Calculated properties

Sr$_2$CoPdO$_4$ in Pm by r2SCAN+U → largest atom-resolved magnetic moment 2.45 Bohr magnetons, magnetization 0.00 T, FM stabilisation energy against the most favourable competing order -75 meV per magnetic atom
ScMoO$_4$ in Pbcn by r2SCAN+U → largest atom-resolved magnetic moment 0.55 Bohr magnetons, magnetization 0.00 T, FM stabilisation energy against the most favourable competing order -1 meV per magnetic atom
AlTiN in R3m by DFT (r2SCAN) (remark: the magnetic order is undecided) → largest atom-resolved magnetic moment 0.15 Bohr magnetons, magnetization 0.05 T, absolute spin polarisation at the Fermi level 10 %, FM stabilisation energy against the most favourable competing order -1 meV per magnetic atom
LuFeC in P42/mmc by DFT (r2SCAN) → largest atom-resolved magnetic moment 1.95 Bohr magnetons, magnetization 0.00 T, absolute spin polarisation at the Fermi level 0.00 %, FM stabilisation energy against the most favourable competing order -204 meV per magnetic atom
Ba$_3$LaTiV$_3$O$_{12}$ in R$\bar{3}$m by DFT (r2SCAN) (remark: the magnetic order is undecided) → largest atom-resolved magnetic moment 1.24 Bohr magnetons, magnetization 0.19 T, absolute spin polarisation at the Fermi level 100 %, FM stabilisation energy against the most favourable competing order 1 meV per magnetic atom
MnV2O4 in I41/amd by DFT (r2SCAN) → largest atom-resolved magnetic moment 3.91 Bohr magnetons, magnetization 0.15 T, FM stabilisation energy against the most favourable competing order -48 meV per magnetic atom [lab value: MnV2O4 (Fd-3m): ordered moment 4.2 μB (for Mn, roughly, at 5 K, by neutron diffraction, on a powder); MnV2O4 (spinel, Fd-3m): saturation moment per atom 0.3 μB]
FeHfTe$_2$ in P3m1 by DFT (r2SCAN) (remark: the magnetic order is undecided) → largest atom-resolved magnetic moment 2.44 Bohr magnetons, magnetization 0.00 T, absolute spin polarisation at the Fermi level 0.00 %, FM stabilisation energy against the most favourable competing order -1 meV per magnetic atom
Cu2NbO4F in Pnnm by DFT (r2SCAN) → largest atom-resolved magnetic moment 0.67 Bohr magnetons, magnetization 0.00 T, FM stabilisation energy against the most favourable competing order -29 meV per magnetic atom
Li$_2$RuTaO$_6$ in Pc by DFT (r2SCAN) → largest atom-resolved magnetic moment 1.33 Bohr magnetons, magnetization 0.00 T, FM stabilisation energy against the most favourable competing order -133 meV per magnetic atom
PbNiF$_6$ in Fm$\bar{3}$m by DFT (r2SCAN) → largest atom-resolved magnetic moment 1.65 Bohr magnetons, magnetization 0.00 T, FM stabilisation energy against the most favourable competing order -47.7 meV per magnetic atom
CaNiScO$_4$ in P2/c by r2SCAN+U → largest atom-resolved magnetic moment 1.02 Bohr magnetons, magnetization 0.00 T, FM stabilisation energy against the most favourable competing order -5 meV per magnetic atom
Zn$_5$Fe$_{18}$O$_{32}$ in I$\bar{4}$ by r2SCAN+U (remark: the magnetic order is undecided) → largest atom-resolved magnetic moment 3.97 Bohr magnetons, magnetization 0.58 T, FM stabilisation energy against the most favourable competing order -81 meV per magnetic atom
Ba3Nb2Mo2O12 in C2/c by DFT (r2SCAN) → largest atom-resolved magnetic moment 0.78 Bohr magnetons, magnetization 0.00 T, FM stabilisation energy against the most favourable competing order -80 meV per magnetic atom
Na$_2$NiTi$_6$N$_9$ in C2/m by DFT (r2SCAN) → largest atom-resolved magnetic moment 0.87 Bohr magnetons, magnetization 0.00 T, FM stabilisation energy against the most favourable competing order -6 meV per magnetic atom
Ti$_4$Nb$_2$Mn$_6$Ge in R$\bar{3}$m by DFT (r2SCAN) → largest atom-resolved magnetic moment 2.70 Bohr magnetons, magnetization 0.14 T, absolute spin polarisation at the Fermi level 7 %
Li$_2$CoFeAlS$_5$ in P1 by DFT (r2SCAN) (remark: the magnetic order is undecided) → largest atom-resolved magnetic moment 3.54 Bohr magnetons, magnetization 0.12 T, FM stabilisation energy against the most favourable competing order -173 meV per magnetic atom
Ba$_2$MoO$_4$ in Immm by r2SCAN+U (remark: the magnetic order is undecided) → largest atom-resolved magnetic moment 1.08 Bohr magnetons, magnetization 0.00 T, absolute spin polarisation at the Fermi level 0.00 %
EuNi$_3$N$_3$ in R$\bar{3}$ by DFT (r2SCAN) (remark: the magnetic order is undecided) → largest atom-resolved magnetic moment 6.89 Bohr magnetons, magnetization 0.46 T, absolute spin polarisation at the Fermi level 36 %, FM stabilisation energy against the most favourable competing order 0.0 meV per magnetic atom
Mn$_2$GeSe$_5$ in C222$_1$ by r2SCAN+rVV10 → largest atom-resolved magnetic moment 4.30 Bohr magnetons, magnetization 0.00 T, FM stabilisation energy against the most favourable competing order -80 meV per magnetic atom
Ti2VMoTe5 in P-1 by r2SCAN+rVV10 → largest atom-resolved magnetic moment 2.21 Bohr magnetons, magnetization 0.03 T, absolute spin polarisation at the Fermi level 57 %, FM stabilisation energy against the most favourable competing order -18 meV per magnetic atom
MgCoRh$_2$ in Fm$\bar{3}$m by DFT (r2SCAN) → largest atom-resolved magnetic moment 2.44 Bohr magnetons, magnetization 0.81 T, absolute spin polarisation at the Fermi level 81 %, FM stabilisation energy against the most favourable competing order 178 meV per magnetic atom
Th$_5$FePd$_{14}$ in C2/m by DFT (r2SCAN) (remark: the magnetic order is undecided) → largest atom-resolved magnetic moment 2.28 Bohr magnetons, magnetization 0.04 T, absolute spin polarisation at the Fermi level 2 %, FM stabilisation energy against the most favourable competing order 2 meV per magnetic atom
NbGaCoO6 in Pc, no. 7 by r2SCAN+U (remark: the magnetic order is undecided) → largest atom-resolved magnetic moment 0.48 Bohr magnetons, magnetization 0.13 T, absolute spin polarisation at the Fermi level 100 %, FM stabilisation energy against the most favourable competing order 0.0 meV per magnetic atom
Ti$_6$Cr$_6$SnGe$_5$ in P$\bar{6}$ by DFT (r2SCAN) → largest atom-resolved magnetic moment 2.62 Bohr magnetons, magnetization 0.44 T, absolute spin polarisation at the Fermi level 9 %, FM stabilisation energy against the most favourable competing order 129 meV per magnetic atom